Within WC, Mn$_{2}$Cd$_{2}$O$_{7}$ in Fd$\bar{3}$m is found to have a V/N of 10.7 Å³/atom.
alpha-PbO2-type MgF$_{2}$ was studied in CHGNet 0.3.0 (machine-learned potential), where its V/N equals 11.2 Å³/atom. As measured, MgF2 (P42/mnm) has a volume of 10.73 Å³/atom (diffraction).